compound & symmetry & case & theory & remark & result & experiment \\
\hline
SnGa2CdO6 & P-3m1 & - & r²SCAN+D3(BJ) & without LO-TO splitting & highest phonon wavenumber at q = 0 (without LO–TO splitting) 803 cm⁻¹ & - \\
Rb2SeCl4IBr & I4mm & - & rMGGAC & - & mh* (harmonic average over directions) 1.378 m0 & - \\
BaSrCdAs2 & Cmc21 & -3% biaxial strain in the (001) plane & optB86b-vdW & - & calculated smallest valence-to-conduction band gap at the same k-point 0.470 eV & - \\
CuSr2Si & R3m & - & DFT-HSE06 & - & atomic volume 32.4 Å³/atom & - \\
B2 ruthenium aluminide & Pm-3m & -3.6% strain along the [001] axis, no transverse cell relaxation & DFT-PBEsol & - & N(E) within ~0.2 eV of EF 0.730 states/eV per atom; mean Fermi velocity ⟨vF⟩ 5.938 10⁵ m/s; direction-averaged ωp 8.154 eV; intraband plasma energy for polarisation parallel to the basal plane 8.100 eV; ωp ∥ c 8.261 eV; bulk resistivity × MFP, directional mean 5.390 10⁻¹⁶ Ω m² & - \\
CrW2Se4Te2 & P3m1 & - & rVV10 & not the ground state; doubtful & calculated smallest valence-to-conduction band gap at the same k-point 0.623 eV & - \\
KN3 & R-3m & +6.75% shear strain between [1-100] and [11-20] & DFT-HSE06 & - & calculated Eg 5.41 eV & - \\
La2BaO2 & I4/mmm & in the BaY2O2 lattice & DFT-PBEsol & without LO-TO splitting & highest phonon wavenumber at q = 0 (without LO–TO splitting) 443 cm⁻¹ & - \\
ZnSe (zinc selenide) & P6422 & - & Stillinger-Weber (force field) & - & atomic volume 21.6 Å³/atom & ZnSe (F-43m): volume 22.76 Å³/atom (diffraction) \\
Cu2AuZr & Pmm2 & - & DFT-PBEsol & - & ΔHf -0.21 eV per atom & - \\
BiHgRbBr3Cl3 & P1 & - & DFT-r2SCAN & doubtful: two programs disagree under PBEsol & length of lattice vector c 7.329 Å; mean NN distance 2.726 Å & - \\
AlBAs2 & P-4m2 & in the AlBP2 lattice & DFT-HSE06 & - & calculated smallest valence-to-conduction band gap at the same k-point 1.118 eV & - \\
CaCsP & P4/nmm & (001) plane strained biaxially by -0.5% & DFT-HSE06 & - & calculated Eg 2.42 eV & - \\
IrNbTaV & F-43m & - & DFT-HSE06 & - & bulk modulus B0 252 GPa & - \\
Mg3SnSeTe3 & Pmm2 & - & DFT-HSE06 & - & calculated smallest valence-to-conduction band gap at the same k-point 1.857 eV & - \\
GaB4As3PSb & P1 & [100] axis strained uniaxially by -1.6% & SG4 & - & strain energy per atom 2.276 meV/atom; uniaxial stress σ (positive in tension) -2.909 GPa & - \\
PtZrSSe3 & P3m1 & - & r²SCAN+D3(BJ) & without LO-TO splitting & highest phonon wavenumber at q = 0 (without LO–TO splitting) 320 cm⁻¹ & - \\
SnZrBa2O6 & Fm-3m & - & SCAN+rVV10 & - & calculated Eg 4.82 eV & BaZr0.5Sn0.5O3 (alloy, Pm-3m): band gap 4.2 eV (UV-vis diffuse reflectance at room temperature) \\
Ir2MgAl & P4/mmm & - & DFT-PBEsol & - & ΔHf -0.65 eV per atom & - \\
LiNaH2S2 & C2 & - & MS-PBEl & - & atomic volume 19.7 Å³/atom & - \\
NiPdFe2Mn2 & P2/m & - & DFT-r2SCAN & doubtful: two programs disagree under PBEsol & atomic volume 13.2 Å³/atom & - \\
Ga2In2PAs3 & P3m1 & [0001] axis strained uniaxially by +2.4% & DFT-r2SCAN & - & average lateral strain -0.440 % & - \\
AlGa3P2Sb2 & P3m1 & - & DFT-PBEsol & - & second-order elastic constant C33 142.6 GPa; second-order elastic constant C44 29.28 GPa; Hill-averaged Poisson ratio 0.263; Vickers hardness HV from an empirical formula 5.509 GPa; polycrystalline longitudinal sound velocity 4.938 km s⁻¹; transverse elastic wave velocity in the polycrystal 2.802 km s⁻¹ & - \\
Zn5MgSe4Te2 & P31m & - & DFT-HSE06 & - & calculated Eg 2.30 eV & - \\
SnHfTe4 & P3m1 & - & r²SCAN+D3(BJ) & - & ΔHf -0.55 eV per atom & - \\
ZnIrBa2N & P4/mmm & - & DFT (LDA) & without LO-TO splitting & highest phonon wavenumber at q = 0 (without LO–TO splitting) 878 cm⁻¹ & - \\
Mg4Sr & Fmmm & - & DFT-r2SCAN & - & N(E) within ~0.4 eV of EF 0.600 states/eV per atom; highest zone-center phonon frequency of the computed cell 273.2 cm⁻¹ & - \\
BaPdCuGa & R3m & -1.5% biaxial strain in the (0001) plane & DFT-r2SCAN & doubtful & strain energy per atom 5.573 meV/atom & - \\
Al3Ga2InSb6 & P3m1 & - & HISS+SOC & - & calculated smallest valence-to-conduction band gap at the same k-point 0.647 eV; mh* (harmonic average over directions) 0.167 m0 & - \\
Zn4Hg2S5Se & R3m & (0001) in-plane biaxial strain of +2%, no out-of-plane cell relaxation & PET-OMat-S (machine-learned potential) & - & frequency of the lowest Γ-point optical mode (negative values denote imaginary frequencies) 23.50 cm⁻¹ & - \\
Cu2ZnMg2O5 & Imm2 & - & PBEsol+U & - & magnetic moment per atom 0.20 μB/atom & - \\
orthorhombic silicon disulfide & - & [100] axis strained uniaxially by -0.5% & DFT (LDA) & - & calculated smallest valence-to-conduction band gap at the same k-point 3.138 eV & - \\